Formula; Symmetry; Case; Method; Remark; Result; experiment
BaSr2Hf3O9 (barium strontium hafnium oxide); P4/mmm, tetragonal; neutral Hf vacancy (V(Hf)) (site 2 of 2), 30-atom simulation cell; DFT (r2SCAN); -; "calculated largest energy gap near the Fermi level 3.496 eV; calculated ε(lowest unoccupied) − ε(highest occupied) 0.000 eV"; -
A15 Nb3Al; Pm-3n; Be substituting for Al, 1 in 8; hybrid DFT (HSE06); -; electronic DOS in a window of about ±0.4 eV centered on the Fermi energy 0.864 states/eV per atom; -
Ag3PS4; Pmn21; -; PET-OMat-S (machine-learned potential); -; mean atomic volume 21.9 A^3/atom; volume 21.32 Å³/atom (diffraction)
Cs2MgBr3Cl; Immm; -; hybrid DFT (HSE06); -; θ_D^el 143.8 K; -
Y2CuTe; -; (010) film, about 11 Å thick (on the ordered crystal's own axes), with Se for the outermost Te; vdW-DF; -; WF 3.31 eV; -
Zn7Al; I4/mmm; (100) surface, 3.9 Å film; HISS; -; electronic DOS in a window of about ±0.2 eV centered on the Fermi energy 0.361 states/eV per atom; -
In2GaAlO6 (indium gallium aluminum oxide); P1, triclinic; neutral O interstitial (O(i)), 30-site supercell, all Δμ = 0 relative to the elemental phases; MACE-MPA-0 (machine-learned potential); -; E_form 1.10 eV; -
ζ′-Au5Sn; -; (10-10) surface, 8.8 Å thick film; hybrid DFT (HSE06); -; calculated energy gap 0.00 eV; bulk Au5Sn (R32): band gap 0 eV (a metal, no gap)
Sr3Ga3N5; P-1; O substituting for N (site 2 of 5), 1 in 20; DFT (LDA); -; "calculated largest energy gap near the Fermi level 1.314 eV; calculated ε(lowest unoccupied) − ε(highest occupied) 0.000 eV"; -
PtPd9Sn2; P4/mmm; Bi substituting for Sn, 1 in 4; HSE03; -; electronic DOS in a window of about ±0.4 eV centered on the Fermi energy 0.613 states/eV per atom; -
FeCu3Sb4Te4; Pm, monoclinic; -; PET-OMat-S (machine-learned potential); not the ground state; "Hill shear modulus 13.68 GPa; VRH-averaged elastic modulus E 37.16 GPa; largest normal-mode wavenumber at the simulation cell's Brillouin-zone center 203.2 cm-1; E_mix (ref. CuSbTe and FeSbTe, both Pnma) 6.445 meV/atom; ν_H 0.359; polycrystalline longitudinal sound velocity 3.249 km/s"; -
Nb2CuCS2; P3m1; (11-20) surface, 10.0 Å film; DFT (LDA); -; electronic DOS in a window of about ±0.2 eV centered on the Fermi energy 0.389 states/eV per atom; -
La2ScPd4Si3 (lanthanum scandium palladium silicide); P-4m2, tetragonal; neutral La vacancy (V(La)), 30-site supercell, all Δμ = 0 relative to the elemental phases; hybrid DFT (HSE06); doubtful: it includes the strain energy of another functional's geometry; E_form 4.02 eV; -
TaSe2H; Cm, monoclinic; -; r2SCAN+D3(BJ); -; bulk modulus 54 GPa; -
intermetallic Nb8Ru; I4/mmm, tetragonal; (1 0 1) surface, 9.2 Å thick film; DFT (r2SCAN); -; electronic DOS in a window of about ±0.2 eV centered on the Fermi energy 0.966 states/eV per atom; -
κ-Co3AlC; Pm-3m; Si substituting for Al, 25% Si; hybrid DFT (HSE06); -; electronic DOS in a window of about ±0.4 eV centered on the Fermi energy 0.321 states/eV per atom; -
SrTl2O2; R-3m; In substituting for Tl, 1 in 14; HSE06+D3(BJ); -; "calculated largest energy gap near the Fermi level 1.713 eV; calculated ε(lowest unoccupied) − ε(highest occupied) 1.713 eV"; -
Hf3NbMo2N6 (hafnium niobium molybdenum nitride); R3, rhombohedral; neutral N vacancy (V(N)) (site 1 of 2), 48-atom simulation cell; HSE12s; -; electronic DOS in a window of about ±0.4 eV centered on the Fermi energy 0.231 states/eV per atom; -
Sc5PS4; Immm, orthorhombic; -; MACE-MPA-0 (machine-learned potential); -; ΔE_f -1.83 eV atom⁻¹; -
ordered ZnS0.5Se0.5; Pmc21, orthorhombic; neutral Se vacancy (V(Se)) (site 1 of 2), 32-atom simulation cell; hybrid DFT (HSE06); -; "calculated largest energy gap near the Fermi level 2.505 eV; calculated ε(lowest unoccupied) − ε(highest occupied) 2.505 eV"; -
linzhiite (FeSi2); -; Pt dopant on a Si site (Pt(Si)), Pt doping level: 12.5%; DFT (r2SCAN); doubtful: the average over energy may be far from the value at the Fermi level itself, and can even change the other way; electronic DOS in a window of about ±0.4 eV centered on the Fermi energy 0.420 states/eV per atom; -
AgIn2AsTe2; I-4m2, tetragonal; -; DFT-PBEsol; doubtful: it relaxed to a cell whose proportions differ from the given one's by over 8%; bulk modulus 48 GPa; -
ordered NbAs0.5P0.5; Cm, monoclinic; -; DFT (LDA); -; calculated energy gap 0.00 eV; -
L12 VCo3; -; Mn dopant on a vanadium site (Mn(V)), 1 out of 8; DFT (r2SCAN); doubtful; "electronic DOS in a window of about ±0.4 eV centered on the Fermi energy 0.800 states/eV per atom; DOS spin polarization near E_F -79.22 %; net spin magnetic moment per cell 22.04 Bohr magnetons; maximum local spin moment 3.575 Bohr magnetons"; -